DFT results

Crystal; Symmetry; Case; Method; Remark; Result; lab value
Mo2W3Ta2; No. 166; -; DFT (PBEsol); -; "elastic modulus C33 412.4 GPa; elastic modulus C44 138.5 GPa; ν_VRH 0.305; polycrystalline P-wave velocity 5.223 km/s; S-wave velocity of the polycrystalline material 2.764 km/s; Debye temperature (elastic) 364.9 K"; -
tetragonal rutile SnO2; -; -2.4% biaxial strain in the (100) plane; r²SCAN0; -; theoretical energy band gap 4.70 eV; SnO2 (P42/mnm): band gap 3.6 eV (n-type)
1T-TaSe2; P-3m1; +0.8% uniaxial strain along [11-20]; r²SCAN+D3(BJ); -; ⟨ε⊥⟩ -0.155 %; -
InCsH4; No. 216; -; SCAN0; -; V/N 22.2 Å³/atom; -
WRu2Zn; Fm-3m; -; WC; -; "density of electronic states g(E) within roughly 0.2 eV on either side of the Fermi level 0.156 states/eV per atom; average band velocity magnitude at EF 5.142 10⁵ m/s"; -
Be2CaP2; No. 164; -; r2SCAN meta-GGA; -; "modulus of rigidity (Hill average) 65.46 GPa; Young's modulus E in the Hill approximation 156.5 GPa; elastic modulus C11 185.2 GPa; elastic modulus C12 32.64 GPa; elastic modulus C13 37.86 GPa"; -
HgS; No. 186; on the lattice of HgSe; DFT (PBEsol); -; "average nearest-neighbor distance 2.649 angstrom; average S-site bond length (4 nearest neighbors) 2.657 angstrom"; -
GaCoLaCa; No. 216; -; PET-OMat-S (machine-learned potential); not the ground state; V/N 23.9 Å³/atom; -
PtWZr6; No. 139; -; optPBE-vdW; -; V/N 20.9 Å³/atom; -
Heusler GaNi2Hf; -; -; DFT-LDA; -; V/N 13.1 Å³/atom; volume 13.81 Å³/atom (diffraction)
MnAlSi; I4/mmm; -; PBEsol+SOC; -; density of electronic states g(E) within roughly 0.2 eV on either side of the Fermi level 0.749 states/eV per atom; -
ordered Mg0.75Zn0.25S; No. 166; -; HSE06 hybrid DFT; -; V/N 17.2 Å³/atom; -
L12-ordered Pt3Cr; -; +0.75% biaxial strain in the (110) plane; r2SCAN meta-GGA; -; magnetization M 0.76 μB per atom; Pt3Cr (Pm-3m): net moment 0.63 μB/atom (from the magnetisation, on an annealed alloy)
PbBr3; No. 12; -; rVV10; -; lowest zone-center optical phonon frequency (negative if imaginary) 25.76 cm-1; -
Pb2MgN6C6O6; R-3; -; MACE-MPA-0 (machine-learned potential); -; bulk elastic modulus 71 GPa; -
TiPd2; I4/mmm; -2% uniaxial strain along [001]; DFT (PBEsol); -; lowest zone-center optical phonon frequency (negative if imaginary) 146.0 cm-1; -